Calculated properties

With GLLB-SC, we obtain for ZnAs2 in P21/c (on the r2SCAN structure) a calculated direct gap E<sub>g</sub>^dir of 0.63 eV. When it is measured, the band gap is 1.05 eV (monoclinic, exciton optical spectroscopy).